DFT results

Q: What does hybrid DFT (HSE06) give for A15 Nb3Sn (Pm-3n)?
A: The ΔH_f is -0.27 eV atom⁻¹.
As measured, NbSn0.3333 (alloy, Pm-3n) has a formation enthalpy of -21.59 kJ/mol (298 K, Knudsen effusion mass spectrometry at high temperature).

Q: What does r2SCAN0 give for rock salt lanthanum monotelluride (Fm-3m)?
A: The mean atomic volume is 33.9 Å3/atom.
As measured, it has a volume of 33.32 Å³/atom (diffraction).